Cu3Au-type TiPt₃ by optB88-vdW -> average volume per atom 15 Å^3/atom [measured: volume 14.80 Å³/atom (diffraction)]
Ag4 Cd1 La2 Mg1 [P4/mmm, #123] by DFT (PBE) -> average volume per atom 24 Å^3/atom
Al1 Ga1 In2 Sb4 [Pmm2, #25] by PBE+D3 -> conduction-band effective mass 0.03 m_e
Hf1 Si4 Zr1 [P2/c, #13] by MACE-MPA-0 (machine-learned potential) -> Hill-averaged shear modulus G_H 83.48 GPa, Young's modulus E in the Hill approximation 207.1 GPa
O4 Ti1 V1 [P2₁/c, #14], (001) in-plane biaxial strain of +0.5% by DFT-LDA -> average volume per atom 10 Å^3/atom
C3 Hf1 N1 Zr3 [R3m, #160], (0001) in-plane biaxial strain of +2.4% by r2SCAN meta-GGA -> lattice parameter a 3.380 Å, lattice constant c 31.89 Å, density ρ 7.928 g/cc, average nearest-neighbour interatomic distance 2.334 Å, d_min(N–first shell) 2.381 Å, distance from N to its farthest first-shell neighbor 2.384 Å
Mn2 O1 S1 [R3̄m, #166], spin polarisation off by LDA (VWN) (remark: doubtful: it includes the strain energy of another functional's geometry) -> total energy relative to the ferromagnetically initialized calculation 154.8 meV per Mn atom
ZrGeO₄ (zirconium germanate) [P4/nbm, #125] by SCAN (remark: doubtful) -> hole effective mass m_h* harmonically averaged over directions 2.551 m_e
O9 Pb3 Ti2 Zr1 [Pmm2, #25], (010) plane strained biaxially by +3%, remaining dimensions unchanged by r2SCAN meta-GGA (remark: doubtful) -> hole effective mass m_h* harmonically averaged over directions 0.601 m_e
Ga1 In1 S1 Se1, two-dimensional structure by HSEsol -> CBM depth below vacuum 4.5 eV
Ge1 Te1 Zr1 [P4/nmm, #129], ε_[001] = +2.4%, uniaxial by PET-OMat-S+D3(BJ) (machine-learned potential) -> lowest q = 0 optical phonon frequency ν_opt (minus sign if imaginary) 96.54 cm^-1
wurtzite indium antimonide [P6₃mc, #186], (112̄0) in-plane biaxial strain of +2% by DFT (PBE) (remark: without LO-TO splitting) -> highest Γ-point phonon frequency 162 cm^-1 [measured: unstrained InSb (zinc blende, F-43m): highest zone-centre phonon 180 cm⁻¹ (Raman spectroscopy)]